Within hybrid DFT (HSE06), the (010) surface of AgW (No. 67) (8.9 Å thin film) is found to have a density of states within about 0.2 eV of the Fermi level of 0.352 states/eV per atom.
TiCu2Al (Fm-3m) was studied in hybrid DFT (HSE06), where its density of states within about 0.4 eV of the Fermi level equals 0.317 states/eV per atom.
Nb substituting for Si in CuSiO3 (Pmma) (12.5% Nb) was studied in GAM (remark: not the ground state), where its net spin moment of the cell equals 6.999 μB and its largest spin moment on one atom equals 0.569 μB.
Within DFT-PBEsol, Sr2Fe3O3Se2 (Pbam) is found to have a density of states within about 0.4 eV of the Fermi level of 0.541 states/eV per atom, a spin polarisation near the Fermi level of -47.06 % and a largest spin moment on one atom of 3.117 μB. When it is measured, the ordered moment is 3.47 μB (for Fe, 2 K, neutron powder diffraction).
The (11-20) surface of CuSrGe (No. 194) (6.2 Å thin film) was studied in hybrid DFT (HSE06) (remark: doubtful: it includes the strain energy of another functional's geometry), where its surface energy equals 0.9 J/m2.
Within hybrid DFT (HSE06), substitutional phosphorus on the oxygen site (site 1 of 3) in NaH<sub>3</sub>N<sub>2</sub>C<sub>2</sub>O<sub>3</sub> (No. 11) (on 1 of 12 sublattice sites) is found to have a substitution energy of 3.8 eV.
Nb<sub>2</sub>TaSi<sub>2</sub> (No. 127) was studied in PET-OMAD-S (machine-learned potential), where its volume equals 16 Å³/atom.
Within HISS, Al<sub>2</sub>Ta<sub>3</sub>Zr<sub>3</sub>C<sub>4</sub> (No. 156) is found to have a density of states within about 0.4 eV of the Fermi level of 0.264 states/eV per atom.
Within optB88-vdW, substitutional nitrogen on the oxygen site (next to 2 Ir) in Ir<sub>2</sub>CaBa<sub>3</sub>O<sub>9</sub> (No. 164) (doped with 11.1% nitrogen) is found to have a density of states within about 0.4 eV of the Fermi level of 0.291 states/eV per atom, a net spin moment of the cell of 0.000 μB and a largest spin moment on one atom of 0.000 μB.
Within BLYP, MnTe<sub>2</sub> (No. 205) is found to have a net magnetic moment of 0.4 μB/atom.
ZnCu<sub>2</sub>SiSSe<sub>3</sub> (No. 8) was studied in TM, where its hole mass (harmonic mean over directions) equals 0.372 m_e.
Within PET-OMat-S (machine-learned potential), In substituting for Mg (next to 2 Ag, 6 Au and 6 Mg) in Mg3Au2Ag2 (C2/m) (1 in 12) is found to have a substitution energy of 0.6 eV.
Within hybrid DFT (HSE06), substitutional zinc on the aluminum site in AlYGe (No. 139) (on 1 of 10 sublattice sites) is found to have a density of states within about 0.4 eV of the Fermi level of 0.338 states/eV per atom.
The (311) surface of L12 TiPd3 (Pm-3m) (3.5 Å film) was studied in DFT (LDA) (remark: doubtful: it includes the strain energy of another functional's geometry), where its surface energy equals 2.5 J/m2.
Within hybrid DFT (HSE06), the (001) surface of CuBaAs (No. 198) (16.5 Å thin film) is found to have a mean distance to the nearest neighbour of 2.672 Å, a distance between the film's outermost nuclei of 15.35 Å and a shortest distance between two atoms of 2.294 Å.
Within DFT-PBEsol, the (100) surface of InZn<sub>2</sub>LaMg (No. 119) (4.4 Å thin film) is found to have a surface energy of 1.1 J/m2.